* Ag3TaTi4 (No. 123): PBEsol energy of formation 0.03 eV/atom
* ordered Cd0.75Hg0.25Se0.5S0.25Te0.25 (No. 8): HSE03 transverse speed of sound in a polycrystal 1.628 km/s, elastic Debye temperature 175.9 K
* ordered Mg0.25Cd0.75S (No. 115): HSE06 theoretical band gap 2.60 eV
* Ni2AgRu3 (No. 156): HSE06 (remark: doubtful) bulk modulus 198 GPa
* Ga2SrO4 (No. 62): PBEsol static permittivity 15.6; vs expt.: Ga2SrO4 (P21/c): static permittivity 9.2 (ceramic, microwave frequency, sintered at 1275 C)
* InHg2CuTe4 (No. 8): PBEsol shear modulus (Hill average) 16.13 GPa, Young's modulus (Hill average) 43.14 GPa, Poisson's ratio (Hill average) 0.337, longitudinal speed of sound in a polycrystal 3.041 km/s, transverse speed of sound in a polycrystal 1.508 km/s, elastic Debye temperature 158.9 K
* Pb2TlCsCl6 (No. 146): PBEsol energy of formation -1.33 eV/atom
* Ga3NiMg2 (No. 25): PET-OMat-S (machine-learned potential) (remark: without LO-TO splitting) top optical phonon 256 cm-1
* Li2MgZnAs2 (P-4m2): r²SCAN hole mass (harmonic mean over directions) 0.243 m_e
* ordered Ga0.5Al0.5P (No. 122): PBEsol energy relative to the P-4m2 structure -0.92 meV/atom
* HfCuBiS4 (No. 74): PBEsol bulk modulus 76 GPa
* TlSbTeO6 (No. 149): MACE-MPA-0 (machine-learned potential) energy of formation -1.34 eV/atom
* ordered GaSe0.5S0.5 (No. 10): evGW@r2SCAN theoretical smallest direct gap 2.895 eV
* K2SiP2 (No. 72): r²SCAN lattice constant a 6.869 Å, lattice constant b 12.98 Å, lattice constant c 6.095 Å, density 2.057 g/cm³, mean distance to the nearest neighbour 2.697 Å; vs expt.: a = 6.867 Å (quoted from Eisenmann and Somer, on the paper's own axes)
* Hf2NbSi (P4/mmm): PBEsol+DMFT largest lasting moment of a d shell in the paramagnet 0.150 μB, largest instantaneous moment of a d shell 1.724 μB, mass enhancement of the quasiparticles 1.054
* Ir3Nb (No. 221), +1.5% biaxial strain in the (001) plane: TASK density of states within about 0.2 eV of the Fermi level 0.342 states/eV per atom, mean Fermi velocity 6.764 10⁵ m/s